DFT results

formula & space group & system & functional & remark & result & lab value \\
\hline
trigonal Rb$_2$AgRhH$_6$ & #164 & (0001)-plane biaxial strain: -1.5% & PBEsol+DMFT & - & largest lasting moment of a d shell in the paramagnet 0.000 μB; largest instantaneous moment of a d shell 1.070 μB & - \\
rhombohedral Pt$_6$SnPb$_5$ & #155 & - & HSE06 & - & computed band gap 0.00 eV & - \\
orthorhombic La$_2$Cu & #58 & - & HSE06 & doubtful: it relaxed to a cell whose proportions differ from the given one's by over 8% & volume 33.4 Å³/atom & - \\
3R-tungsten(IV) sulfide & - & at 1 GPa & HSE06+D3(BJ) & - & volume 16.4 Å³/atom & WS2 (R3m) at ambient pressure: volume 17.74 Å³/atom (diffraction) \\
monoclinic In$_4$Se$_5$S & #8 & [010] axis strained uniaxially by -2.4% & PET-OMat-S+D3(BJ) (machine-learned potential) & - & energy relative to the unstrained cell 3.987 meV/atom; uniaxial stress, positive in tension -2.166 GPa & - \\
AgSbO3 & C2/m & - & r2SCAN50 & - & computed smallest direct gap 4.929 eV & AgSbO3 (Fd-3m): band gap 2.3 eV (powder, spectroscopic ellipsometry) \\
ZrNbV2Ge2 & P4mm & - & TM & doubtful: the cell isn't fully relaxed & density of states within about 0.2 eV of the Fermi level 0.431 states/eV per atom & - \\
tetragonal Cd$_2$Zn$_2$SeTe$_3$ & #115 & - & r2SCAN & - & formation energy -0.59 eV/atom & - \\